C4H4O4N4 (Pna21): calculated and measured properties

Volume: experiment: 10.91 Å³/atom (293 K, diffraction) | calculated: r2SCAN+rVV10 9.92 Å³/atom